Calculated properties

SnCoSc2Ge (C2/m) was studied in r2SCAN+rVV10, where its density of states within about 0.2 eV of the Fermi level equals 0.530 states/eV per atom.

Within mBEEF, Zn4FeHf5 (P4/mmm) is found to have a net magnetic moment of 0.0 μB/atom.

Within HSE12, Tl2TeO4 (I4/mmm) is found to have a calculated smallest direct gap of 3.057 eV and a hole mass (harmonic mean over directions) of 0.746 m_e.

infinite-layer NiLaO2 was studied in LAK, where its net magnetic moment equals 0.2 μB/atom.

CrRbS2O8 (P-3) (+3.6% shear strain between [0001] and [1-100]) was studied in HSE06, where its calculated band gap equals 4.9 eV.

Within HSE06, α-V2Mg2O7 is found to have a volume of 12 Å³/atom. In the lab, V2Mg2O7 (P21/c) shows a volume of 11.74 Å³/atom (diffraction).

UCo2Ni2In (P-4m2) was studied in r²SCAN, where its formation energy equals -0.1 eV/atom.

C4H5N2O3P (P2_1/c) was studied in AK13 (remark: doubtful), where its hole mass (harmonic mean over directions) equals 3.405 m_e.

RuZrAs (P31m) (on the lattice of ZrRuP) was studied in AM05, where its density of states within about 0.2 eV of the Fermi level equals 0.609 states/eV per atom.

LaCu2NaP2 (P-3m1) was studied in HSE06, where its density of states within about 0.2 eV of the Fermi level equals 0.060 states/eV per atom.

Within r²SCAN, PbZrO3 (R-3) (+0.5% uniaxial strain along [0001]) is found to have a calculated band gap of 3.3 eV.

Within PET-OMat-S (machine-learned potential), hcp Ti (+1% biaxial strain in the (11-20) plane) is found to have an energy relative to the unstrained cell of 2.576 meV/atom and a mean in-plane stress, positive in tension of 2.024 GPa.

Cu3Mo (Pm-3n) was studied in mBEEF, where its density of states within about 0.2 eV of the Fermi level equals 0.279 states/eV per atom, its spin polarisation near the Fermi level equals 68.45 % and its largest spin moment on one atom equals 2.250 μB.

Ba2Sb2O7 (C2/m) (on the lattice of Ba2As2O7) was studied in GGA-PBEsol, where its mean electron effective mass equals 0.47 m_e.

Within HSE06, chalcopyrite GaCuS2 (I-42d) (-1.2% biaxial strain in the (110) plane) is found to have a calculated band gap of 2.3 eV. Experiment gives unstrained GaCuS2 (chalcopyrite, I-42d) a band gap of 2.4 eV.

CuGe2Bi3 (Cc) (at 1 GPa) was studied in PET-OMAD-S (machine-learned potential), where its volume equals 30 Å³/atom.

Within GGA-PBEsol, InP is found to have a hole mass (harmonic mean over directions) of 0.116 m_e. Experiment gives it a hole mass of 0.4 m_e (sphalerite).

Sc2CI2 (P-3m1) (-0.5% biaxial strain in the (0001) plane) was studied in r2SCAN+rVV10, where its calculated smallest direct gap equals 1.359 eV.

KBa2BiO5 (Immm) was studied in LDA (remark: doubtful), where its hole mass (harmonic mean over directions) equals 1.728 m_e.

Al5Ni4Ti (P4/mmm) (+2% biaxial strain in the (001) plane, other dimensions held) was studied in MEAM (force field) (remark: doubtful: it relaxed to a cell whose proportions differ from the given one's by over 8%), where its energy relative to the unstrained cell equals 9.708 meV/atom and its mean in-plane stress, positive in tension equals 5.767 GPa.

Ag2CdSiSe2Te2 (Fmm2) was studied in HSE06, where its volume equals 29 Å³/atom.

Within GGA-PBEsol, corundum-type In2O3 (R-3c) (-4.5% uniaxial strain along [1-100], other dimensions held) (remark: doubtful) is found to have a hole mass (harmonic mean over directions) of 1.272 m_e.

Lu3O (P63/mcm) (+1.6% biaxial strain in the (10-10) plane, other dimensions held) was studied in HSE06, where its calculated band gap equals 0.0 eV.

Pb2W2S5Se3 (P3m1) (at 1.5 GPa) was studied in rev-vdW-DF2 (remark: doubtful: this method may have relaxed the cell to another structure than the given one), where its volume equals 21 Å³/atom.